formula, space group, functional, average volume per atom [A^3/atom], experiment
clinopyroxene LiCrGe2O6, "P21/c, No. 14", rev-vdW-DF2, 10.9, "volume = 10.79 Å³/atom (295 K, diffraction)"
Cd2SiO4, Fddd, PBE0, 12.6, -
cubic PtCu3, "Pm-3m, No. 221", revTPSS, 12.3, -
CsCl-type CsI, -, hybrid DFT (HSE06), 50.0, volume = 47.62 Å³/atom (diffraction)
HgIn2Se4, I-4, BLYP, 33.2, volume = 28.00 Å³/atom (diffraction)
rhombohedral K2Mg(CO3)2, "R-3m, No. 166", MS2, 12.0, -
Li2SiO3, Cmc21, vdW-DF-cx, 10.0, "volume = 9.83 Å³/atom (298 K, diffraction)"
TlCuSe2, I-42d, r2SCAN0, 25.3, volume = 24.81 Å³/atom (diffraction)
Si-I, -, r2SCAN+D4, 20.0, volume = 20.02 Å³/atom (diffraction)
monoclinic Ba2TiO4, -, PBE+D3, 17.7, volume = 17.61 Å³/atom (diffraction)
orthorhombic Mg10Si3O14(OH)4, "Pnn2, No. 34", r2SCANh, 8.8, volume = 8.94 Å³/atom (diffraction)
Mg3(BO3)2, Pnnm, HSEsol, 9.1, volume = 9.29 Å³/atom (diffraction)